Simulation summary

rhombohedral Mg2AsBiO6 in R3; HSE06; atomic volume 11.3 Å^3/atom
hexagonal lutetium monotelluride in P63/mmc; r²SCAN; atomic volume 27.4 Å^3/atom [measured: LuTe (Fm-3m): volume 26.48 Å³/atom (diffraction)]
36H-SiC in P3m1; EDIP (force field); atomic volume 10.4 Å^3/atom [measured: volume 10.33 Å³/atom (diffraction)]
tetragonal Nd2BiO2 in I4/mmm; r²SCAN (remark: doubtful: the cell isn't fully relaxed); atomic volume 22.1 Å^3/atom